crystal, symmetry, case, method, remark, result, observed
AlGa₂PAs₂, P3m1, +0.75% biaxial strain in the (11-20) plane, PBEsol, doubtful, static dielectric constant κ 14, -
lanthanum iron germanide (LaFe₂Ge₂), I4/mmm, -, LDA, -, N(E) within ~0.2 eV of EF 0.776 states/eV per atom, -
GaSb3Te6, Cm, -, PBE+D3(BJ), -, average nearest-neighbor distance at the 6-coordinate Ga site 2.998 Å, -
L12 FeNi₃, Pm3̄m, +2% biaxial strain in the (001) plane, PBEsol, -, mass density 8.941 g/cm3; mean distance to the closest neighbouring atom 2.462 Å; shortest Ni nearest-neighbour distance 2.462 Å; longest Ni bond length in the first coordination shell 2.515 Å; out-of-plane strain normal to (001) -2.323 %, -
ordered Cs₀.₈K₀.₂F, C2/m, -, PBEsol, -, bulk elastic modulus 33 GPa, -
ordered In₀.₂₅Ga₀.₇₅Se, Cm, -, PET-MAD-S 1.6+D3(BJ) (machine-learned potential), -, V/N 26 Å³/atom, -
silver tantalum oxide (AgTaO₃), Pm3̄m, -, HSE06@PBE, -, calculated energy band gap 3.3 eV, -
ordered Sn₀.₇₅Si₀.₂₅O₂, Cmmm, +2% biaxial strain in the (100) plane, PBE, -, calculated energy band gap 0.8 eV, -
ZrTiN2, R-3m, -, r2SCAN, -, length of lattice vector a 3.133 Å; unit cell dimension c 15.27 Å; mass density 6.413 g/cm3; mean distance to the closest neighbouring atom 2.189 Å, -
AuSn2, Fm-3m, -, rSCAN, -, V/N 25 Å³/atom, AuSn2 (Pbca): volume = 23.72 Å³/atom (diffraction)
GaCuSSe, P3m1, +1.5% uniaxial strain along [0001], PBE+D3(BJ), -, N(E) within ~0.2 eV of EF 0.238 states/eV per atom; average electron speed at the Fermi level 2.310 10⁵ m/s, -
magnesium vanadium oxide (MgV₂O₆), C2/m, -, WC, doubtful, CBM effective mass 2.75 m_e, -